## KNaLa$_2$V$_2$O$_8$ in P4mm
SCAN results
atomic volume: 13.4 Å³/atom

## Nb3Mo18Tc4S47 in P3
r²SCAN+rVV10 results
atomic volume: 18.0 Å³/atom

## iron scandium sulfide (FeSc$_2$S$_4$) in Fd-3m
DFT-r2SCAN results
atomic volume: 20.7 Å³/atom
expt.: volume = 20.82 Å³/atom (diffraction)

## Ho-Pt compound Ho$_5$Pt$_3$ in P6$_3$/mcm
DFT-r2SCAN results
atomic volume: 23.1 Å³/atom

## Zn$_{12}$Sn$_{12}$BiAs$_6$P$_{17}$ in C2
r²SCANh results
atomic volume: 23.6 Å³/atom

## Na-Li-Cu compound Na$_{28}$Li$_4$Cu in P4mm, no spin
DFT-r2SCAN results
atomic volume: 34.3 Å³/atom

## Ta3V3MoSe14 in R3
r²SCAN+D4 results
atomic volume: 21.8 Å³/atom

## Zn$_2$OH(OH) in Pmn2$_1$
DFT-r2SCAN results
atomic volume: 10.7 Å³/atom

## SiC in R-3m
DFT-r2SCAN results
atomic volume: 10.5 Å³/atom
expt.: SiC (R3m): volume = 10.33 Å³/atom (diffraction)

## Sr-Sm-Tl compound SrSmTl$_2$ in P4/mmm
BEEF-vdW results
atomic volume: 32.1 Å³/atom

## Ba16GdSc15O40 in Pm
DFT-r2SCAN results
atomic volume: 16.0 Å³/atom

## SrCaNi2B2N2 in Pmma
r²SCAN+rVV10 results
atomic volume: 12.3 Å³/atom

## PbMnTeO$_6$ in P312
r²SCAN+U results
atomic volume: 13.6 Å³/atom

## RbBaScWO$_6$ in F-43m
DFT-r2SCAN results
atomic volume: 13.5 Å³/atom

## bismuth magnesium sulfide (Bi$_4$MgS$_7$) in Cm
r²SCAN+rVV10 results
atomic volume: 24.6 Å³/atom

## Na2Mg5HfTa4Ru4 in P4mm
DFT-r2SCAN results
atomic volume: 19.6 Å³/atom

## Y-Rh-Be compound YRh$_3$Be in Pm-3m
DFT-r2SCAN results
atomic volume: 15.1 Å³/atom

## potassium barium iron sulfide (KBa$_7$Fe$_4$S$_{16}$) in Pm
r²SCAN+rVV10 results
atomic volume: 25.4 Å³/atom

## La-Ni-Ru compound LaNi$_4$Ru in P-62m
DFT-r2SCAN results
atomic volume: 14.7 Å³/atom

## titanium nitride (Ti$_3$N) in P6$_3$22
DFT-r2SCAN results
atomic volume: 13.8 Å³/atom

## HgSc2HfS6 in C2/m
DFT-r2SCAN results
atomic volume: 25.2 Å³/atom

## TiZn$_{16}$Ge$_7$Si$_8$As$_{32}$ in P-4
r²SCANh results
atomic volume: 21.9 Å³/atom

## Sr$_3$LuHfO$_5$N in Cc
DFT-r2SCAN results
atomic volume: 15.3 Å³/atom

## lithium calcium molybdenum selenide (Li$_2$CaMo$_6$Se$_8$) in P-1
DFT-r2SCAN results
atomic volume: 19.9 Å³/atom

## VP$_2$O$_7$ in I2$_1$2$_1$2$_1$
r²SCAN+U results
atomic volume: 12.9 Å³/atom
expt.: VP2O7 (P21): volume = 12.38 Å³/atom (diffraction)

## CaGd$_2$Al$_4$SiO$_{12}$ in I4$_1$/acd
DFT-r2SCAN results
atomic volume: 10.9 Å³/atom

## titanium fluoride (TiF$_4$) in I4$_1$/a
r²SCAN+U+rVV10 results
atomic volume: 12.6 Å³/atom

## mercury cadmium telluride (HgCd$_3$Te$_8$) in R-3
r²SCAN+rVV10 results
atomic volume: 30.9 Å³/atom

## SrCuSbSeS2 in Pmn21
r²SCAN+rVV10 results
atomic volume: 23.8 Å³/atom

## strontium palladium oxide (Sr$_4$PdO$_5$) in I4/m
DFT-r2SCAN results
atomic volume: 15.9 Å³/atom

## CuHgBeAlTe$_4$ in I-4
DFT-r2SCAN results
atomic volume: 27.9 Å³/atom

## Sc-Ru-Al compound ScRu$_3$Al$_2$ in Cmmm
DFT-r2SCAN results
atomic volume: 14.3 Å³/atom